First-principles data

PBEsol gives LaSc (P4/mmm) (biaxial ε∥ = -1%, (001) plane) (remark: without LO-TO splitting) a highest optical phonon frequency at Γ of 162 1/cm. PBE predicts that VTaC2 (P4/mmm) has a lowest zone-center optical phonon frequency (negative if imaginary) of 197.4 1/cm. Measurements on unstrained GeO2 (rutile, P42/mnm) find a band gap of 4.68 eV. GW (G0W0@PBE) predicts that tetragonal GeO2 ((001)-plane biaxial strain: +2.4%, cell clamped out of plane) has a calculated VBM–CBM gap of 3.01 eV. PBE gives ordered Ba0.5Ca0.5TiO3 (Amm2) (biaxial ε∥ = +1%, (001) plane) a volume per atom of 12.8 Å^3/atom. MACE-MPA-0 (machine-learned potential) predicts that Mo3Fe3Sn2 (Amm2) (-2.4% uniaxial deformation along [001]) has an energy difference ΔE with respect to the unstrained lattice of 1.807 meV/atom and a uniaxial stress (tension positive) of -1.319 GPa. PBEsol gives PbSn2O3 (P2_1/m) a calculated VBM–CBM gap of 0.19 eV. PBEsol gives ordered Mg0.25Cd0.25Zn0.5O (P3m1) a me* of 0.14 m0. PBE gives Ir5Sn7 (I4mm) (+1.5% uniaxial strain along [001]) a mean transverse strain ε_trans of -0.372 %. PBE predicts that MgNiO2 (C2/m) (+0.75% biaxial strain in the (001) plane) (remark: doubtful) has a volume per atom of 9.5 Å^3/atom. LDA predicts that GeSnSSe (R3m) (-1% biaxial strain in the (0001) plane) has a calculated Eg (direct) of 0.243 eV. MACE-MPA-0 (machine-learned potential) predicts that YGa2 (P6/mmm) has a compression modulus of 74 GPa. PBE gives Ga5AlPAs5 (P3m1) (+1% uniaxial deformation along [1-100]) a length of lattice vector a of 4.048 Å, a c-axis lattice parameter of 19.86 Å, a mass density of 4.633 g/cc, an average nearest-neighbour interatomic distance of 2.461 Å, a d_min(As–first shell) of 2.471 Å and a maximum first-shell As–neighbour separation r_max of 2.500 Å. PBEsol predicts that GeSi2 (C2/m) (+1.2% uniaxial deformation along [100]) (remark: without LO-TO splitting) has a highest optical phonon frequency at Γ of 492 1/cm. PET-OMat-S (machine-learned potential) predicts that HfTaN2 (P-3m1) has a volume per atom of 11.5 Å^3/atom. In experiments on BN (hexagonal (layered), P63/mmc), the smallest direct gap is 6.42 eV (film, 300 K, photocurrent excitation spectroscopy). non-SCC DFTB (tight binding) gives w-BN (+0.5% uniaxial deformation along [0001]) a calculated Eg (direct) of 8.670 eV. Experiment gives unstrained Si3N4 (P31c) an optical gap of 5.6 eV (powder, diffuse reflectance edge). PBE gives α-Si3N4 ((0001)-plane biaxial strain: -2.4%, cell clamped out of plane) a calculated VBM–CBM gap of 4.92 eV. PBE+D3 gives half-Heusler MgAuSn (+2.4% uniaxial deformation along [110]) a density of states N(E) averaged over approximately EF ± 0.2 eV of 0.333 states/eV per atom, an average Fermi velocity of 10.14 10⁵ m/s, an energy difference ΔE with respect to the unstrained lattice of 3.698 meV/atom and a uniaxial stress (tension positive) of 2.018 GPa. PBEsol+D3(BJ) gives CuO (P4_2/mmc) a density of states N(E) averaged over approximately EF ± 0.2 eV of 0.551 states/eV per atom and an average Fermi velocity of 3.026 10⁵ m/s. PBE+D3(BJ) predicts that ordered In0.5Ga0.5Se0.5Te0.5 (P-6m2) has a length of lattice vector a of 4.051 Å, a c-axis lattice parameter of 16.52 Å, a mass density of 5.533 g/cc and an average nearest-neighbour interatomic distance of 2.649 Å. LDA gives CoPdSi2 (Pmc2_1) a mass density of 7.260 g/cc, an average nearest-neighbour interatomic distance of 2.287 Å, a length of lattice vector a of 3.211 Å, a b of 5.951 Å, a c-axis lattice parameter of 5.303 Å and an average distance from the Co site to its 10 nearest neighbors of 2.480 Å. PET-OMat-S (machine-learned potential) gives TiMoN2 (P63/mmc) (-1% biaxial strain in the (0001) plane) an energy difference ΔE with respect to the unstrained lattice of 3.755 meV/atom and an average in-plane stress (σxx + σyy)/2 (tensile > 0) of -6.308 GPa. PBEsol predicts that Sr2LaNbO6 (Pmm2) (biaxial ε∥ = +3%, (001) plane) has a volume per atom of 17.3 Å^3/atom. PBE predicts that a sheet of HfZrAs2Br2 has a work function of 4.87 eV. PBEsol predicts that ordered Sc0.8Al0.2N (R-3m) has a mass density of 4.329 g/cc, an average nearest-neighbour interatomic distance of 2.189 Å, a length of lattice vector a of 3.113 Å, a c-axis lattice parameter of 37.95 Å and an average distance from the Al site to its 6 nearest neighbors of 2.119 Å. rev-vdW-DF2 predicts that PbSnCl4 (C2/m) has an E_form of -1.21 eV per atom. As measured, unstrained BaSnP2O8 (C2/m) has an optical gap of 3.65 eV (UV absorption edge, UV-Vis absorption). HSE06 gives α-BaSnP2O8 (-1.5% uniaxial deformation along [010]) a calculated VBM–CBM gap of 5.56 eV. optB88-vdW gives a 2D slab of TiSnTaSe6 an E_form of -0.66 eV per atom. PBEsol predicts that HfTaSi (Pnma) has a θD^el of 361.7 K. In the lab, unstrained RbCl (rocksalt, Fm-3m) shows a band gap of 8.2 eV (80 K, direct, Γ15(3/2)-Γ1 interband threshold, optical absorption). WC gives RbCl (Fm-3m) (fixed KCl cell) a calculated Eg (direct) of 5.344 eV. MACE-MPA-0 (machine-learned potential) gives HfV (Pm-3m) (remark: not the ground state) an E_form of 0.18 eV per atom. LDA predicts that MgCdHgS3 (P3m1) has an E_form of -0.87 eV per atom. PBEsol predicts that Tl3Al (P4/mmm) has a density of states N(E) averaged over approximately EF ± 0.2 eV of 0.450 states/eV per atom.